Computed values

La$_2$SnSe in R$\bar{3}$m | r²SCAN+rVV10 | mean atomic volume: 32.0 Å³/atom
Cu3Mo2O9 in P-1, (110) surface | DFT (r2SCAN) | surface energy γ: 0.44 J/m²
Cs2MoI6 in Fm-3m, (211) surface | r²SCAN+rVV10 | surface energy γ: 0.21 J/m²
CaAuSb in P63/mmc | r²SCAN+rVV10 | incompressibility: 62 GPa
CoPt3O6 in Cmmm | DFT (r2SCAN) | incompressibility: 222 GPa
Mg3MnTe4 in P-4m2 | DFT (r2SCAN) | enthalpy of formation: -0.94 eV per atom
PtSi$_3$P$_2$ in P1, (11$\bar{1}$) surface plane | DFT (r2SCAN) (remark: may be polar) | surface energy γ: 1.38 J/m²
AsF$_5$ in P6$_3$/mmc, (11$\bar{2}$3) surface plane | r²SCAN+rVV10 | surface energy γ: 0.13 J/m²
Fe8Co2Cu in C2/m, (100) surface | DFT (r2SCAN) | surface energy γ: 2.42 J/m²
Ba$_2$Sc$_2$O$_5$ in Pbam | hybrid DFT (HSE06) | theoretical smallest direct band-gap energy E$_g$,dir: 4.34 eV
Ag$_2$Mn$_3$(P$_2$O$_7$)$_2$ in P$\bar{1}$ | r²SCAN+U | theoretical density: 4.42 g cm⁻³ | E$_{compound}$ − E$_{competing}$ phases: -4 meV per atom
MgCl$_6$ in P$\bar{1}$ | DFT (r2SCAN) | net magnetization: 0.00 μB per atom
K$_3$SbO$_4$ in P2/c | hybrid DFT (HSE06) | theoretical E$_{gap}$: 3.72 eV
Zr$_3$Ir in I$\bar{4}$2m, (100) surface plane | DFT (r2SCAN) | vacuum work function: 3.55 eV
V8Ga in R-3, (2-1-13) surface | DFT (r2SCAN) | vacuum work function: 4.61 eV
Sb2OSe2 in C2/m | hybrid DFT (HSE06) | theoretical E$_{gap}$: 1.42 eV
Fe$_2$Ni in Cmcm | PBEsol+DMFT at 600 K with a fixed double counting | proportion of states on the magnetic ions at the poorer edge of the DMFT band gap, defined as 0 if the gap is absent or set by a broad band: 0.00 % | mean persistent Fe moment (DMFT): 2.04 Bohr magnetons
MnZn2Ga in P4/mmm | DFT (r2SCAN) (remark: the magnetic order is undecided) | largest site-resolved magnetic moment: 3.42 Bohr magnetons | saturation magnetic polarisation J$_s$: 0.65 T | magnitude of the spin polarization at the Fermi level: 14 % | lowest energy among non-FM spin configurations, referenced to FM: 3 meV per magnetic atom
K2Na(O2)2 in Ibam | hybrid DFT (HSE06) | theoretical E$_{gap}$: 0.36 eV
BaCu$_2$V$_2$O$_8$ in I$\bar{4}$2d | r²SCAN+U | enthalpy of formation: -2.14 eV per atom
nickelskutterudite (NiAs3) in Im-3 | r²SCAN+rVV10 | incompressibility: 108 GPa
Sc2TiN3 in I4/mmm | DFT (r2SCAN) | enthalpy of formation: -2.08 eV per atom
V$_8$MoCr$_2$ in C2/m, (40$\bar{3}$) surface plane | DFT (r2SCAN) | surface energy γ: 2.67 J/m²
wurtzite CdTe | r²SCAN+rVV10 | net magnetization: 0.00 μB per atom
LiGdBr in P$\bar{3}$m1 | r²SCAN+rVV10 | largest site-resolved magnetic moment: 7.43 Bohr magnetons | saturation magnetic polarisation J$_s$: 0.00 T | magnitude of the spin polarization at the Fermi level: 0.00 % | lowest energy among non-FM spin configurations, referenced to FM: -42 meV per magnetic atom
β-Cs$_2$SO$_4$ | G0W0 from r²SCAN | smallest vertical quasi-particle gap at the G₀W₀ level with an r²SCAN reference: 8.67 eV | direct QP gap minus fundamental QP gap (G_0W_0 from r2SCAN): 0.03 eV
Mg$_6$TiO$_8$ in Fm$\bar{3}$m | r²SCAN+rVV10 | theoretical density: 3.60 g cm⁻³ | E$_{compound}$ − E$_{competing}$ phases: 35 meV per atom | crystal binding energy relative to isolated atoms: 5.65 eV per atom
ZrTi$_2$Ni in Cmcm, (100) surface plane, no spin | DFT (r2SCAN) | vacuum work function: 3.91 eV
orthorhombic BiNbO$_4$ | DFT (r2SCAN) | incompressibility: 88 GPa
kusachiite (Bi$_2$CuO$_4$) | DFT (r2SCAN) | theoretical smallest direct band-gap energy E$_g$,dir: 1.42 eV
Te$_2$O$_5$ in P2$_1$ | DFT (r2SCAN) | net magnetization: 0.00 μB per atom
C49 ZrSi$_2$ | DFT (r2SCAN) | mean atomic volume: 16.8 Å³/atom; vs lab value: volume = 16.79 Å³/atom (diffraction)